Computed values

Hf2P2S (P-3m1); DFT (PBE) (remark: doubtful: the gap is so narrow that the bands may be crossed or inverted); calculated band gap 0.12 eV
HfZr3N4 (Imm2); r2SCAN meta-GGA; calculated band gap 0.00 eV
beta-Si3N4; DFT (PBEsol); calculated band gap 4.11 eV [observed: Si3N4 (amorphous): band gap = 5.0 eV (298 K)]
Co (Fm-3m), (111) surface, 18.0 Å film; WC; calculated band gap 0.00 eV [observed: bulk Co (A1, Fm-3m): band gap = 0 eV (metallic, no gap)]
ScInGaN3 (P3m1), (11-20) face, 7.9 Å film; RPBE; calculated band gap 0.00 eV
SnGe2N4 (I-42d); DFT (PBEsol); calculated band gap 1.04 eV
SrPbNiWO6 (F-43m); SCAN; calculated band gap 2.47 eV
SrBi2O4 (C2/m), freestanding sheet, 1 layer; PBE+D3(BJ); calculated band gap 2.98 eV
ordered Zr0.5Ti0.5O2 (P2/c), (001) face, 10.3 Å film; DFT-LDA; calculated band gap 2.19 eV [observed: bulk Zr0.5Ti0.5O2 (alloy, Pbcn): band gap = 3.65 eV (diffuse reflectance at room temperature)]
Hg5SSe2Te2 (R3m); r2SCAN meta-GGA; calculated band gap 0.00 eV
wurtzite AlSb (P6_3mc), (11-20) face, 10.9 Å film; DFT-LDA; calculated band gap 1.11 eV [observed: bulk AlSb (phase not stated): band gap = 1.6 eV (indirect, approximate absorption edge, optical absorption)]
CaCd2C3N6 (C2/m), (010) surface, 5.3 Å film; PBE0@PBE; calculated band gap 4.28 eV